tetragonal TiFeAs (P4/nmm, tetragonal) (spin-paired calculation) was studied in r²SCAN, where its volume equals 13.7 Å³/atom.
As measured, BaI2 (Pnma) has a volume of 42.18 Å³/atom (diffraction). Within r²SCAN+rVV10, hexagonal BaI<sub>2</sub> is found to have a volume of 41.4 Å³/atom.
hexagonal ThIrAl (P-62m, hexagonal) was studied in r²SCAN, where its ΔE<sub>f</sub> equals -1.02 eV per atom.
Within r²SCAN, Ni3Cu (R-3m) is found to have a maximum magnetic moment on an individual atom of 0.64 μ_B, a net magnetization of 0.47 T, a magnitude of the spin polarization at the Fermi level of 63 % and an energetic preference for ferromagnetism over the lowest-lying alternative ordering of 17 meV per magnetic atom.
Within r²SCAN+rVV10, monoclinic KTlPb<sub>2</sub>S<sub>3</sub> (C2/m, monoclinic) is found to have a ΔE<sub>f</sub> of -0.76 eV per atom.
Within r²SCAN, RhIrBe2 (I4/mmm) is found to have a D<sub>calc</sub> of 12.17 g/cc, an energy above the convex hull of competing phases of -3 meV per atom, a cohesive energy of the solid of 5.65 eV per atom and a total DOS at the Fermi energy of 0.61 per eV per atom.
hexagonal LaPtAs (P6<sub>3</sub>/mmc, hexagonal) was studied in r²SCAN, where its D<sub>calc</sub> equals 10.05 g/cc, its cohesive energy of the solid equals 5.63 eV per atom and its total DOS at the Fermi energy equals 0.21 per eV per atom.
Within r²SCAN with independent particles and HSE06's gap, where absorption reaches 1 per μm, monoclinic LuMoO<sub>4</sub>(OH) (P2<sub>1</sub>/c, monoclinic) (gap: HSE06, wavelength: 589, thickness: 500) (remark: by direct transitions alone, 0.07 eV above the indirect gap) is found to have an optical absorption edge taken at α = 1 μm⁻¹ of 4.96 eV.
Within r²SCAN, colquiriite-type LiCaCoF<sub>6</sub> is found to have a ΔE<sub>f</sub> of -3.02 eV per atom.
Within r²SCAN+U+rVV10, triclinic ScTi<sub>5</sub>Cl<sub>12</sub> (P1, triclinic) is found to have a D<sub>calc</sub> of 2.88 g/cc and an energy above the convex hull of competing phases of 25 meV per atom.
orthorhombic LuBiO<sub>3</sub> (Pnma, orthorhombic) was studied in r²SCAN, where its D<sub>calc</sub> equals 9.96 g/cc, its energy above the convex hull of competing phases equals 35 meV per atom and its cohesive energy of the solid equals 5.56 eV per atom.
Within HSE06, orthorhombic PbTa<sub>2</sub>O<sub>5</sub>F<sub>2</sub> (Fmm2, orthorhombic) is found to have a theoretical E<sub>g</sub>^dir of 4.41 eV.
Within HSE06, rhombohedral Na<sub>2</sub>TiTeO<sub>6</sub> (R3, rhombohedral) is found to have a theoretical band gap of 4.43 eV.
tetragonal KTlCl<sub>4</sub> (I4<sub>1</sub>/a, tetragonal) was studied in r²SCAN+rVV10, where its ΔE<sub>f</sub> equals -1.42 eV per atom.
orthorhombic CsMnO<sub>2</sub> (Cmcm, orthorhombic) was studied in r²SCAN+rVV10, where its maximum magnetic moment on an individual atom equals 3.05 μ_B, its net magnetization equals 0.00 T and its energetic preference for ferromagnetism over the lowest-lying alternative ordering equals -67 meV per magnetic atom.
Within r²SCAN+U, CuCoF6 (C2/m) is found to have a net magnetic moment μ of 0.75 μB/atom.
the neodymium ruthenium silicide NdRu₂Si₂ (I4/mmm, #139) was studied in PBE, where its bulk modulus K equals 136 GPa.
tetragonal Li<sub>2</sub>LaTe<sub>2</sub> (I4/mmm, tetragonal) was studied in PBE, where its volume equals 24.9 Å³/atom.
ErIrPtSi2 (P4/nmm) was studied in PBE, where its bulk modulus K equals 174 GPa.
tetragonal Cs<sub>2</sub>Rb<sub>2</sub>OCl<sub>2</sub> (I4/mmm, tetragonal) was studied in r²SCAN, where its D<sub>calc</sub> equals 3.40 g/cc, its energy above the convex hull of competing phases equals 17 meV per atom and its cohesive energy of the solid equals 2.93 eV per atom.
tetragonal NaSrTaO<sub>4</sub> (P4/nmm, tetragonal) was studied in HSE06, where its ΔE<sub>f</sub> equals -2.79 eV per atom.
tetragonal RaCdSnTe<sub>4</sub> (I-4, tetragonal) was studied in r²SCAN+rVV10, where its shear modulus equals 11 GPa and its E equals 27 GPa.
orthorhombic Ta<sub>3</sub>MoB<sub>2</sub> (Amm2, orthorhombic) was studied in r²SCAN, where its volume equals 13.1 Å³/atom.
Within r²SCAN, hexagonal ErS<sub>2</sub> (P-62m, hexagonal) is found to have a ΔE<sub>f</sub> of -1.68 eV per atom.